First-principles data

Formula; Symmetry; Case; experiment; Theory; Remark; Result
Mn3SnGe2; P6/mmm; -; -; SevenNet-l3i5 (machine-learned potential); -; atomic volume 16.3 A^3/atom
Zr2SnS6; C2/m; -; -; SevenNet-l3i5+D3(BJ) (machine-learned potential); -; "shear modulus (VRH average) 23.07 GPa; Hill-averaged Young's modulus 58.22 GPa; highest zone-center phonon frequency of the computed cell 336.8 cm-1; ν_VRH 0.262"
Ga4PAs2Sb; Amm2; -; -; PBE0; -; calculated band-gap energy 1.15 eV
Sb3O4Br; P4/mmm; -; -; LDA; -; atomic volume 15.8 A^3/atom
Au4Ca4AsP3; Imm2; -; -; HSE06; -; calculated band-gap energy 0.00 eV
intermetallic Au2In; Cmcm; on the lattice of Li2In; -; vdW-DF3-opt1; -; electronic density of states near the Fermi level (within about 0.2 eV) 0.272 states/eV per atom
LiSn; P2/m; -; LiSn (ζ): formation enthalpy -70.2 kJ/mol, or -0.364 eV/atom; r²SCAN; -; formation energy -0.33 eV/atom
magnesium zinc oxide MgZn3O4; P-43m; -; -; r²SCAN; -; atomic volume 11.8 A^3/atom
intermetallic ZnPd2Cu; Fm-3m; +1.6% biaxial strain in the (110) plane, other dimensions held; -; r²SCAN; without LO-TO splitting; highest-frequency Γ mode without LO–TO splitting 202 cm-1
cesium barium phosphide CsBaP; P4/nmm; -; -; PBEsol on HSE06 bands with spin–orbit coupling; -; "electron mobility (directional average, 300 K) 126.7 cm² V⁻¹ s⁻¹; ab-plane electron mobility μ_e at T = 300 K 130.3 cm² V⁻¹ s⁻¹; electron mobility (∥ c, 300 K) 119.6 cm² V⁻¹ s⁻¹"
calcium yttrium oxide CaY2O4; Fd-3m; -; -; SevenNet-l3i5+D3(BJ) (machine-learned potential); -; atomic volume 15.9 A^3/atom
beryllium zinc selenide Be4ZnSe5; I-4m2; -; -; SevenNet-l3i5 (machine-learned potential); -; "shear modulus (VRH average) 38.93 GPa; Hill-averaged Young's modulus 99.23 GPa; single-crystal elastic constant C11 132.2 GPa; single-crystal elastic constant C12 30.54 GPa; single-crystal elastic constant C13 55.90 GPa; single-crystal elastic constant C33 111.0 GPa"
KCs2At3; P-3m1; -; -; HSE06; -; atomic volume 58.6 A^3/atom
KAgTl2O2; Cm; -; -; r²SCAN; -; harmonic mean of the directional hole effective masses 1.133 m0
MgPb2Zn2Se5; I-4m2; -; -; r²SCAN; -; electron effective mass m* 1.41 m0
intermetallic NiCu2; Cmcm; -; -; r²SCAN; -; atomic volume 11.1 A^3/atom
Ni2AgSn; Cmcm; -; -; MACE-MPA-0 (machine-learned potential); -; "shear modulus (VRH average) 36.44 GPa; Hill-averaged Young's modulus 99.09 GPa; ν_VRH 0.360; polycrystalline P-wave velocity 4.160 km s⁻¹; polycrystalline transverse sound velocity 1.947 km s⁻¹; θ_D from elastic constants 265.4 K"
rubidium platinum hydride Rb2PtH4; I4/mmm; -; -; LDA; -; formation energy -0.49 eV/atom
L12 Ir3Ti; -; -; -; PET-OMAD-S (machine-learned potential); -; K_0 295 GPa
rubidium calcium cadmium oxide Rb2CaCd2O4; C2/m; -; -; r²SCAN; doubtful; harmonic mean of the directional hole effective masses 1.904 m0
intermetallic ZrTi2Ga4; I4/mmm; -; -; GGA-PBEsol; -; electronic density of states near the Fermi level (within about 0.2 eV) 0.698 states/eV per atom
yttrium nickel gold carbide Y2NiAuC; P4/mmm; on the lattice of Y2NiCuC; -; r²SCAN+rVV10; -; calculated band-gap energy 0.00 eV
YInCu2O4; P-3m1; 1 + 1 superlattice; -; GGA-PBEsol; -; electron effective mass m* 0.49 m0
beryllium cadmium telluride BeCd2Te3; Cmc21; -; -; optB86b-vdW; -; calculated band-gap energy 1.33 eV
molybdenum germanide MoGe2; Fddd; -; MoGe2 (Pnma): volume 15.65 Å³/atom (diffraction); vdW-DF2; doubtful: it relaxed to a cell whose proportions differ from the given one's by over 8%; atomic volume 17.7 A^3/atom
tungsten ruthenium silicide WRuSi2; P-6m2; -; -; r²SCAN; -; formation energy -0.23 eV/atom
scandium gallium aluminum nitride ScGaAl2N4; P4mm; at 4 GPa; -; GGA-PBEsol; -; "lowest Γ-point phonon frequency excluding acoustic modes (imaginary reported as negative) 154.9 cm-1; average lattice thermal conductivity at 300 K 10.30 W/(m K); lattice thermal conductivity perpendicular to the c axis at 300 K 11.50 W/(m K); κ_L along the c axis at 300 K 7.908 W/(m K); average lattice thermal conductivity of the isotopically pure crystal at 300 K 10.32 W/(m K)"
Sr2STe; R-3m; -; -; PBEsol+D3(BJ); -; calculated band-gap energy 1.56 eV
ScSi2NbO8; I-4m2; -; -; GGA-PBEsol; -; "single-crystal elastic constant C13 151.6 GPa; single-crystal elastic constant C33 474.9 GPa; single-crystal elastic constant C44 106.7 GPa; ν_VRH 0.295; polycrystalline P-wave velocity 9.250 km s⁻¹; polycrystalline transverse sound velocity 4.986 km s⁻¹"
Zn2Hg2Se3Te; Cm; on the lattice of Cd2Zn2Se3Te; -; HSEsol; -; calculated minimum direct band gap 0.699 eV
SiSe2; I-42d; -; SiSe2 (phase not stated): density 3.665 g/cm³; r²SCAN; -; "lattice parameter a 5.887 Å; c-axis lattice parameter 9.150 Å; D_calc 3.897 g/cm³; nearest-neighbor distance averaged over all atoms 2.289 Å; shortest Se nearest-neighbour distance 2.289 Å; d_max from Se to its first coordination shell 2.289 Å"
titanium molybdenum germanide TiMoGe; P4/nmm; -; -; PET-OMAD-S (machine-learned potential); -; atomic volume 15.1 A^3/atom